Compound	Symmetry	System	expt.	Method	Result
PbSnCl₄	-	2D sheet, uniaxial strain of +4% parallel to the shortest primitive vector	-	GGA-PBE	lattice constant a 4.512 Å; lattice constant b 7.433 Å; mean distance to the nearest neighbour 2.901 Å; height between the outermost atoms 2.914 Å; shortest distance from Sn to its first shell of neighbours 2.878 Å; longest distance from Sn to its first shell of neighbours 2.924 Å
MnFeNi₆	P4/mmm	(001) in-plane biaxial strain of +1.6%	-	GGA-PBE	lattice constant a 5.108 Å; lattice constant c 3.497 Å; density 8.424 g/cm³; mean distance to the nearest neighbour 2.505 Å; shortest distance from Fe to its first shell of neighbours 2.497 Å; longest distance from Fe to its first shell of neighbours 2.554 Å
Zr2Ni2In	P4/mbm	-	-	GGA-PBE	lattice constant a 7.222 Å; lattice constant c 3.343 Å; density 7.899 g/cm³; mean distance to the nearest neighbour 2.670 Å
Co3InN	Pm-3m	-	a = 3.854 Å (powder diffraction)	GGA-PBEsol	lattice constant a 3.799 Å; density 9.256 g/cm³; mean distance to the nearest neighbour 2.057 Å
SrSnS₃	Pnma	+3% uniaxial strain parallel to [100]	-	GGA-PBEsol	lattice constant a 8.365 Å; lattice constant b 3.843 Å; lattice constant c 13.94 Å; density 4.483 g/cm³; mean distance to the nearest neighbour 2.632 Å; shortest distance from Sn to its first shell of neighbours 2.458 Å
FeB₂ (iron diboride)	Pnma	(010) in-plane biaxial strain of -1%	-	r²SCAN	lattice constant a 4.744 Å; lattice constant b 4.802 Å; lattice constant c 3.678 Å; density 6.140 g/cm³; mean distance to the nearest neighbour 1.829 Å; shortest distance from B to its first shell of neighbours 1.736 Å
Cs₂Pb₂Br₃I₃	Cmmm	(010) in-plane biaxial strain of +0.75%	-	GGA-PBEsol	lattice constant a 12.30 Å; lattice constant b 12.58 Å; lattice constant c 5.879 Å; density 4.749 g/cm³; mean distance to the nearest neighbour 3.174 Å; shortest distance from Br to its first shell of neighbours 2.962 Å
Bi₂Te₃ (bismuth telluride)	-	2D sheet	-	GGA-PBEsol	lattice constant a 4.338 Å; mean distance to the nearest neighbour 3.076 Å; height between the outermost atoms 7.502 Å